Computed values

GFN1-xTB (tight binding) gives aluminum indium gallium nitride (Al2InGa9N12) (space group P31m, No. 157) an atomic volume of 13.1 A^3/atom.

DFT (PBE) predicts that WO3 (tungstia) (space group Pm-3m, No. 221) has an atomic volume of 14.1 A^3/atom. Measurements on WO3 (P21/c) find a volume of 13.22 Å³/atom (diffraction).

DFT (r2SCAN) gives K2Na2H4Se3S (space group Cm, No. 8) an atomic volume of 22.6 A^3/atom.

MACE-MPA-0 (machine-learned potential) gives indium aluminum gallium nitride (InAl3Ga2N6) (space group Cm, No. 8) an atomic volume of 11.8 A^3/atom.

DFT (PBEsol) predicts that CrSi2-type tantalum digermanide has an atomic volume of 15.8 A^3/atom. In the lab, TaGe2 (P6222) shows a volume of 15.79 Å³/atom (diffraction).

DFT (r2SCAN) gives C14 TaCo2 (space group P63/mmc) an atomic volume of 12.3 A^3/atom. In the lab, TaCo2 (Fd-3m) shows a volume of 12.59 Å³/atom (diffraction).

DFT (PBE) gives titanium niobium phosphide (TiNbP2) (space group Imm2, No. 44) an atomic volume of 15.8 A^3/atom.

DFT (PBEsol) gives bismuth silicide (Bi7Si) (space group Pm-3m, No. 221) an atomic volume of 31.6 A^3/atom.

PBE+D3 gives CdZnSiO4 (space group Imma) an atomic volume of 11.0 A^3/atom.

DFT (PBE) gives epsilon-FeSi-type nickel monosilicide an atomic volume of 11.5 A^3/atom. When NiSi (Pnma) is measured, the volume is 12.15 Å³/atom (diffraction).

r2SCAN+D4 gives Cu2SO4 (dicopper sulfate) (space group Fddd, No. 70) an atomic volume of 12.2 A^3/atom.

MACE-MPA-0 (machine-learned potential) gives sanmartinite (zinc tungsten oxide) an atomic volume of 11.6 A^3/atom. Measurements on it find a volume of 11.03 Å³/atom (diffraction).

MACE-MPA-0 (machine-learned potential) predicts that hcp Pd (space group P63/mmc) has an atomic volume of 15.6 A^3/atom. In experiments on Pd (Fm-3m), the volume is 14.71 Å³/atom (diffraction).

DFT (PBEsol) predicts that Na2BrCl (space group P4/mmm, No. 123) has an atomic volume of 24.0 A^3/atom.

PET-OMAD-S (machine-learned potential) gives Y3In2Al2GaN8 (space group Cm) an atomic volume of 11.9 A^3/atom.

MACE-MPA-0+D3(BJ) (machine-learned potential) predicts that BaSnHf2O6 (space group Pmm2) has an atomic volume of 14.6 A^3/atom.

DFT (PBEsol) predicts that CsPbBr3 (caesium lead bromide) (space group Amm2, No. 38) has an atomic volume of 39.2 A^3/atom. Experimentally, CsPbBr3 (Pnma) has a volume of 39.66 Å³/atom (293 K, diffraction).

PET-OMAD-S (machine-learned potential) predicts that Sr3Ca intermetallic (space group P63/mmc, No. 194) has an atomic volume of 49.0 A^3/atom.

DFT (PBE) gives Al4AsPSb2 (space group Pm, No. 6) an atomic volume of 25.9 A^3/atom.

DFT (PBEsol) gives AuCu3-type PrPt3 an atomic volume of 17.3 A^3/atom.

DFT (PBE) predicts that PbSi2Ge3 (space group F222) has an atomic volume of 25.3 A^3/atom.

DFT-LDA predicts that Mo2SeTe3 (space group P21/m, No. 11) has an atomic volume of 23.7 A^3/atom.

DFT-LDA predicts that Pd2Pt2SiGe3 (space group Pm, No. 6) has an atomic volume of 15.6 A^3/atom.

PBE+D3(BJ) predicts that monoclinic indium(II) selenide has an atomic volume of 25.9 A^3/atom.